Computed values

crystal	space group	method	remark	formation energy [eV atom⁻¹]	experimental value
β-GaS	P63/mmc	PBE+D3(BJ)	-	-0.7	formation enthalpy = -50 kcal/mol (298 K)
Mg6SiSn2	Immm, orthorhombic	GGA-PBE	doubtful: it includes the strain energy of another functional's geometry	-0.2	-
AgBiBa6N2	P-6m2, hexagonal	GGA-PBEsol	doubtful	-0.6	-
PdSn4	Ccce, orthorhombic	GGA-PBEsol	-	-0.3	formation enthalpy = -135 kJ/mol
RhCoAl2	P4/mmm	vdW-DF2	doubtful: it includes the strain energy of another functional's geometry	-0.7	-
Hf5Zr2N7	Immm	DFT-LDA	doubtful: it includes the strain energy of another functional's geometry	-2.4	-
CaZn2Sb2	P-3m1, trigonal	MACE-MPA-0 (machine-learned potential)	-	-0.5	-
2H-MoTe2	P63/mmc	rev-vdW-DF2	-	-0.2	MoTe2 (P21/m): formation enthalpy = -84 kJ/mol (powder, 298.15 K, quoted from O'Hare and Hope)
Ga4AlPAs4	Imm2, orthorhombic	LAK	doubtful: it includes the strain energy of another functional's geometry	-0.5	-
Sn2S3Se	Cm, monoclinic	r²SCAN+D3(BJ)	-	-0.5	-
BaSr2CdGe4Si	Cm, monoclinic	BLYP	doubtful: it includes the strain energy of another functional's geometry	-0.3	-
CsRbO6Cl2	R3m, rhombohedral	DFT-LDA	doubtful: it includes the strain energy of another functional's geometry	-1.0	-
Sc2PBrCl2	P4/mmm, tetragonal	PBE+rVV10L	doubtful: it includes the strain energy of another functional's geometry	-1.6	-
HfWO4	P21/c	DFT-LDA	-	-2.9	-
Ge2Sb2Te5	Cm, monoclinic	PET-OMAD-S (machine-learned potential)	-	-0.1	Ge2Sb2Te5 (layered tetradymite-like, P-3m1): formation enthalpy = -96.16 kJ/mol (298 K, silver-saturated, extrapolated from 455-505 K, EMF of galvanic cells)
CrMoN2	P3m1	GGA-PBE	doubtful	-0.4	-